Computed values

When CdPb<sub>2</sub>SeTe<sub>2</sub> (space group P3m1, trigonal) is calculated with PBEsol (remark: without LO-TO splitting), the top optical phonon is 146 cm-1.
When CsNaI<sub>2</sub> (space group P-3m1, trigonal) is calculated with PBE (remark: without LO-TO splitting), the top optical phonon is 131 cm-1.
When Pb2Au (space group I4/mcm) is calculated with LDA (remark: without LO-TO splitting), the top optical phonon is 141 cm-1.
When CaF2-type nickel disilicide is calculated with PBE (remark: without LO-TO splitting), the top optical phonon is 313 cm-1.
When rock salt magnesium sulfide (space group Fm-3m, cubic) (+3% biaxial strain parallel to (001)) is calculated with PBE (remark: without LO-TO splitting), the top optical phonon is 272 cm-1. In the lab, unstrained MgS (Fm-3m) shows a highest zone-centre phonon of 240 cm⁻¹ (infrared spectroscopy).
We ran PBEsol+D3 on GaBP<sub>2</sub> (space group R3m, rhombohedral) (remark: without LO-TO splitting) and found that its top optical phonon is 729 cm-1.
When Cd<sub>3</sub>Zn<sub>3</sub>C<sub>2</sub>S<sub>2</sub> (space group Cmm2, orthorhombic) is calculated with PET-MAD-S 1.6 (machine-learned potential) (remark: without LO-TO splitting), the top optical phonon is 651 cm-1.
When Sn<sub>3</sub>Si (space group P6<sub>3</sub>mc, hexagonal) is calculated with r2SCAN (remark: without LO-TO splitting), the top optical phonon is 333 cm-1.